Calculated properties

Formula	Symmetry	Case	Theory	Remark	Result	observed
CsCaTlF4	I4mm	-	AK13	-	average high-frequency dielectric constant 2.347; directionally averaged long-wavelength refractive index 1.532; optical birefringence (extraordinary minus ordinary) 0.013	-
ZnCu6Si	P-6m2	-	PET-MAD-S 1.6 (machine-learned potential)	-	E_form -0.09 eV/atom	-
BaCaNi	P2_1/m	uniaxially strained by +1% along [100]	SevenNet-0 (machine-learned potential)	doubtful: it relaxed to a cell whose proportions differ from the given one's by over 8%; without LO-TO splitting	highest optical phonon frequency at Γ 178 1/cm	-
In2GaTe2Se	P-3m1	-	DFT (PBEsol)	-	min. optical phonon freq. at Γ (imag. as negative) 58.77 1/cm; phonon-limited in-plane resistivity ρ_ab at room temperature 22.97 μΩ·cm; ρ_ph(300 K) along c 25.67 μΩ·cm; electron-phonon mass enhancement parameter λ 0.738; conduction-electron mean free path at room temperature 5.226 nm	-
BaZnBO3F	P-6	+3% biaxial strain in the (11-20) plane, other dimensions held	DFT (r2SCAN)	-	min. optical phonon freq. at Γ (imag. as negative) 94.17 1/cm; average high-frequency dielectric constant 2.845; directionally averaged long-wavelength refractive index 1.687	-
HfTi2Cr	Immm	-	DFT (r2SCAN)	-	E_form 0.11 eV/atom	-
HRhSe2	Pmn21	-	HSE06+D3(BJ)	-	average electron effective mass 0.47 m_e	-
Cs2K2Mg4SbAs3	I4mm	under biaxial strain of -0.75% in the (001) plane	hybrid DFT (HSE06)	-	strain perpendicular to the (001) plane 0.837 %	-
rutile ruthenia	-	under biaxial strain of -2.25% in the (001) plane	HISS	without LO-TO splitting	highest optical phonon frequency at Γ 855 1/cm	unstrained RuO2 (rutile, P42/mnm): highest zone-centre phonon 716 cm⁻¹ (single crystal, B2g, highest of Raman-active modes only, Raman scattering)
CaF2-type platinum dialuminide	-	uniaxially strained by +2.4% along [111]	hybrid DFT (HSE06)	-	V/N 17.3 Å^3/atom	unstrained PtAl2 (Fm-3m): volume 17.20 Å³/atom (diffraction)
YZrB4	P6/mmm	-	PET-OMAD-S (machine-learned potential)	-	bulk modulus B_0 195 GPa	-
Ni4N	Pm-3m	+1.2% biaxial strain in the (001) plane	CHGNet 0.3.0 (machine-learned potential)	-	V/N 10.4 Å^3/atom	-
KRhTe2	P-3m1	-	MACE-MPA-0 (machine-learned potential)	-	bulk modulus B_0 44 GPa	-
YInGaAlN4	Pm	-	DD-r2SCANH	-	theoretical band-gap energy 2.66 eV	-
LaCoAl	C2/m	-	DFT (r2SCAN)	-	resistivity ρ at 300 K 70.5 μΩ·cm	-
Y2GaSi2	Immm	-	hybrid DFT (HSE06)	-	Debye characteristic temperature from elastic data 404.7 K	-
rhombohedral lanthanum aluminium oxide	R-3c	under biaxial strain of +0.8% in the (10-10) plane	DFT (r2SCAN)	-	theoretical minimum direct energy gap 4.315 eV	unstrained LaAlO3 (R-3c): band gap 5.6 eV (single crystal, optical measurement)
BaSnV2O8	P-3m1	-	PET-OMat-S (machine-learned potential)	-	G_Hill 22.98 GPa; E_VRH 61.49 GPa; stiffness matrix element C11 122.7 GPa; stiffness matrix element C12 60.52 GPa; stiffness matrix element C13 35.90 GPa; stiffness matrix element C33 81.50 GPa	-
HfTa2Mo	P4/mmm	on the lattice of TiTa2Mo	DFT (r2SCAN)	-	phonon-limited in-plane resistivity ρ_ab at room temperature 17.68 μΩ·cm; ρ_ph(300 K) along c 26.87 μΩ·cm; electron-phonon mass enhancement parameter λ 0.852; conduction-electron mean free path at room temperature 3.318 nm	-
MgLaCuP2	P3m1	under biaxial strain of -2.4% in the (11-20) plane, other dimensions fixed	DFT (r2SCAN)	-	mean distance to the closest neighbouring atom 2.530 Å; minimum first-shell distance around Cu 2.436 Å; longest Cu bond length in the first coordination shell 2.532 Å	-
InAl2P3	Imm2	under biaxial strain of -1.2% in the (001) plane	DFT (r2SCAN)	-	V/N 21.8 Å^3/atom	-
ZrPd2Au	I4/mmm	-	PET-OMat-S (machine-learned potential)	-	G_Hill 64.56 GPa; E_VRH 170.8 GPa; stiffness matrix element C11 219.3 GPa; stiffness matrix element C12 142.0 GPa; stiffness matrix element C13 125.7 GPa; stiffness matrix element C33 223.0 GPa	-
FeCo4Al3	P4/mmm	lattice parameters set to FeCo4Ga3 values	DFT (PBEsol)	-	DOS near E_F (about ±0.2 eV) 0.416 states/eV per atom; spin polarization around the Fermi energy 24.22 %; maximum local spin moment 2.819 μB	-
W2IrPt	Pmm2	-	OFR2	-	DOS near E_F (about ±0.2 eV) 0.474 states/eV per atom; mean Fermi speed 5.608 10⁵ m/s	-